First-principles data

r2SCAN gives Al2Se2S (space group Cc) a total magnetic moment per atom of 0.0 μB/atom.

r2SCAN gives AgGaSnSe4 (space group I-4, #82) a total magnetic moment per atom of 0.0 μB/atom.

r²SCAN+U predicts that wurtzite MnO (space group P63mc, #186) has a total magnetic moment per atom of 0.0 μB/atom.

r2SCAN predicts that Gd2Zr2O7 (space group Fd-3m, #227) has a total magnetic moment per atom of 0.0 μB/atom.

r2SCAN gives BaIn6 (space group P4/nbm, #125) a total magnetic moment per atom of 0.0 μB/atom.

r2SCAN gives Fe3Ni (space group P4/mmm, #123) a total magnetic moment per atom of 2.3 μB/atom.

r2SCAN predicts that TiNb3N4 (space group Pm-3m, #221) has a total magnetic moment per atom of 0.0 μB/atom.

HSE06 gives spinel ZnIn2O4 (space group Fd-3m) a total magnetic moment per atom of 0.0 μB/atom.

r2SCAN predicts that Sr2In7 (space group P-3m1) has a total magnetic moment per atom of 0.0 μB/atom.

r2SCAN gives Co21In2B6 (space group Fm-3m, #225) a total magnetic moment per atom of 1.0 μB/atom.

r2SCAN gives Ti5Sn (space group Cmcm, #63) a total magnetic moment per atom of 0.0 μB/atom.

r²SCAN+rVV10 gives Cu2HgSnTe4 (space group I-42m, #121) a total magnetic moment per atom of 0.0 μB/atom.

r2SCAN predicts that Mn5SiC (space group Cmcm) has a total magnetic moment per atom of 0.8 μB/atom. Experimentally, Mn5SiC (Cmc21) has a net moment of 0.3 μB/atom (at 3 K, by magnetisation measurements, on a powder).

r2SCAN gives V5As3 (space group P63/mcm) (remark: the magnetic order is undecided) a total magnetic moment per atom of 0.0 μB/atom.

r2SCAN gives Ca6ZrO8 (space group Fm-3m, #225) a total magnetic moment per atom of 0.0 μB/atom.

r2SCAN gives spinel MgSc2S4 a total magnetic moment per atom of 0.0 μB/atom.

r2SCAN gives Y2OS2 (space group C2/m, #12) a total magnetic moment per atom of 0.0 μB/atom.

r2SCAN predicts that ThPt (space group Cmcm, #63) has a total magnetic moment per atom of 0.0 μB/atom.

r²SCAN+rVV10 predicts that RbHgSb (space group P63/mmc, #194) has a total magnetic moment per atom of 0.0 μB/atom.

r2SCAN predicts that RhAs2 (space group P21/c, #14) has a total magnetic moment per atom of 0.0 μB/atom.

r²SCANh gives CaSbO2I (space group Cmcm) a total magnetic moment per atom of 0.0 μB/atom.

r²SCAN+rVV10 predicts that Li4B2O5 (space group C2/c, #15) has a total magnetic moment per atom of 0.0 μB/atom.

r2SCAN gives MgAgAs-type HfNiSn a total magnetic moment per atom of 0.0 μB/atom.

HSE06 gives Cs4AsH (space group Pmmm, #47) (remark: the magnetic order is undecided) a total magnetic moment per atom of 0.2 μB/atom.